{"formula": "Cs3KO", "sg": "P63/mmc, hexagonal", "xc": "DFT-PBEsol", "calculated density [g/cm^3]": 2.45, "formation energy with respect to competing phases [meV/atom]": 10, "N(E_F) [per eV per atom]": 0.16}
{"formula": "Rb2GaAlSn4", "sg": "P21", "case": "temperature: 300", "xc": "DFT (r2SCAN)", "c-axis lattice thermal conductivity at room temperature from the Boltzmann transport equation with r2SCAN [W/mK]": 0.98}
{"formula": "ErNiZnSi2", "sg": "Cmmm", "case": "(010) surface, no spin", "xc": "DFT (r2SCAN)", "surface energy per unit area [J/m^2]": 1.0}
{"formula": "bismuth pyrotitanate", "sg": "P21, monoclinic", "case": "temperature: 300, mass of: Bi, mass: 139.0", "xc": "Boltzmann equation in the hybrid HSE06, with Bi's mass set to 139", "relative coherence contribution to the lattice thermal conductivity at room temperature (BTE, HSE06, mass of one element modified) [%]": 63.93, "four-phonon scattering fraction for heat-carrying phonons at room temperature (BTE, HSE06, one element's mass changed) [%]": 15.0, "Λ_50% of κ_L accumulation (300 K, BTE, HSE06, one element's mass changed) [nm]": 11.6, "κ_lat(300 K) along the a axis from the BTE with HSE06 force constants and mass substitution on one element [W/mK]": 1.90, "HSE06 phonon thermal conductivity in the b direction at room temperature from Boltzmann transport theory with one element's mass artificially altered [W/mK]": 1.24, "c-axis lattice thermal conductivity κ_l at room temperature from Boltzmann transport with the HSE06 hybrid functional and a modified mass for one element [W/mK]": 1.19}
{"formula": "NaLaCd2Te2S2", "sg": "R-3m, rhombohedral", "xc": "r2SCAN+rVV10", "E_f [eV per atom]": -1.3}
{"formula": "NiO", "sg": "Fm-3m", "experiment": "shear modulus = 90.77 GPa (single crystal, 298 K), Young's modulus = 231.9 GPa (single crystal, 298 K)", "xc": "r2SCAN+U", "modulus of rigidity [GPa]": 108, "Young modulus [GPa]": 277}
{"formula": "Pt3TiO8", "sg": "P-1, triclinic", "xc": "r2SCAN+U", "calculated density [g/cm^3]": 8.02, "formation energy with respect to competing phases [meV/atom]": 66}
{"formula": "tetragonal scheelite bismuth vanadium tetraoxide", "case": "(112) surface", "xc": "DFT (r2SCAN)", "surface energy per unit area [J/m^2]": 0.5}